DFT results

According to SOGGA11-X, tetragonal Ag₂TeI₄ (space group I4/m, tetragonal) has a calculated direct band gap of 4.070 eV.
According to PBEsol, orthorhombic ordered In₀.₅Ga₀.₅S₀.₅Te₀.₅ (space group Pmn2₁, orthorhombic) has a density ρ of 5.529 g/cc, a mean nearest-neighbour distance of 2.477 Å, an a of 4.061 Å, a length of lattice vector c of 10.53 Å and an avg. distance from Te to its 3 NNs of 2.721 Å.
At the HSE12s+SOC level, hexagonal Ta-Cu compound TaCu (space group P-6m2, hexagonal) shows a volume of 15.6 Å³ per atom.
According to HSE06, orthorhombic yttrium copper tin sulfide YCuSnS₃ (space group Ama2, orthorhombic) has a calculated band gap Eg of 2.01 eV.
At the PBEsol0 level, cubic barium zirconium lead oxide Ba₂ZrPbO₆ (space group Fm-3m, cubic) (-0.5% strain applied along the [111] axis) shows a calculated band gap Eg of 4.57 eV.
At the MS0 level, TiRu4Al3 (space group P4/mmm) shows a calculated band gap Eg of 0.00 eV.
At the PBEsol level, rhombohedral ordered In₀.₆Al₀.₄As₀.₂Sb₀.₈ (space group R3m, rhombohedral) (lattice fixed to that of In₃Ga₂AsSb₄) (remark: without LO-TO splitting) shows a highest optical phonon frequency at Γ of 345 1/cm.
According to MACE-MPA-0 (machine-learned potential), tetragonal Nb-Mo-Ru-Ir compound Nb₂MoRu₄Ir (space group P4/mmm, tetragonal) has a ΔHf of -0.13 eV per atom.
At the r2SCAN+D3(BJ) level, BaIBr (space group Pnma) shows a volume of 37.2 Å³ per atom.
According to rigid-ion Morse (force field), monoclinic Sr₃Ca₃GeO₈ (space group C2/m, monoclinic) has a volume of 15.4 Å³ per atom.
At the LDA level, tetragonal Al₃N₂P (space group I-4m2, tetragonal) shows a ΔHf of -1.15 eV per atom.
According to r2SCAN, rhombohedral ordered ZnSe₀.₅Te₀.₅ (space group R3m, rhombohedral) ((0001) plane strained biaxially by +2%) has a strain energy per atom of 6.656 meV/atom and a ⟨σ∥⟩ (tension positive) of 2.144 GPa.
According to MS1, Mo3Co (space group Pm-3n) has a N(E) within ~0.4 eV of EF of 0.819 states/eV per atom, a degree of spin polarisation around EF of -17.85 % and a largest local spin magnetic moment μ_spin of 1.560 μB.
According to PET-OMat-S (machine-learned potential), monoclinic Co-W-Mo compound CoWMo₆ (space group C2/m, monoclinic) (remark: not the ground state; doubtful: the cell and its end members may not have kept one structure) has a mixing enthalpy with respect to Immm WMo₃ and Immm CoMo₃ of 18.16 meV/atom.
According to PET-OMAD-S (machine-learned potential), orthorhombic Ga₅NP₃As (space group Imm2, orthorhombic) has a Hill-averaged shear modulus GH of 48.70 GPa, an E_VRH of 123.2 GPa, a Hill-averaged Poisson ratio of 0.265, an empirical-model Hv of 7.353 GPa, a polycrystalline longitudinal elastic wave velocity vl of 5.656 km/s and an aggregate shear-wave velocity VS of 3.198 km/s.
According to r2SCAN, Cs2MnCl5Br (space group I4mm) has a ΔHf of -1.74 eV per atom.
At the PBEsol level, Cd3Cu2ZnO6 (space group C2) shows a ⟨d⟩ from the Cu site to its 4 NNs of 1.956 Å.
At the Stillinger-Weber (force field) level, orthorhombic ordered Cd₀.₆Zn₀.₄Se₀.₄Te₀.₆ (space group Imm2, orthorhombic) shows a lowest zone-center optical phonon frequency (negative if imaginary) of 42.38 1/cm.
At the PBEsol level, orthorhombic titanium molybdenum tantalum silicide TiMo₂TaSi₄ (space group Pmm2, orthorhombic) shows a B0 of 190 GPa.
At the r2SCAN level, cubic GeSi₂N₄ (space group Fd-3m, cubic) shows a calculated direct band gap of 3.776 eV.
According to HSE06, trigonal ordered ZnSe₀.₁₂₅Te₀.₈₇₅ (space group P3m1, trigonal) ((10-10) plane strained biaxially by -3%) (remark: without LO-TO splitting) has a highest optical phonon frequency at Γ of 236 1/cm.
According to r2SCAN+D3(BJ)-ATM, tetragonal SbTeO (space group I4/mmm, tetragonal) has a volume of 21.9 Å³ per atom.
At the PBEsol level, tetragonal Y-Sc-Al compound YSc₅Al₄ (space group P4/mmm, tetragonal) shows a volume of 20.5 Å³ per atom.
According to r2SCAN, rock salt magnesium sulphide (space group Fm-3m, cubic) has a B0 of 81 GPa. As measured, MgS (Fm-3m) has a bulk modulus of 78.9 GPa (powder, high-pressure equation of state).